DFT results

PBEsol run on KNaCu₂Se₂ (#164), -1% biaxial strain in the (0001) plane (remark: doubtful: the gap is so narrow that the bands may be crossed or inverted) finished: computed lowest direct bandgap = 0.140 eV
MS1 run on RbAu (#187) finished: mean atomic volume = 44.7 Å^3/atom; vs expt.: RbAu (Pm-3m): volume = 34.41 Å³/atom (293 K, diffraction)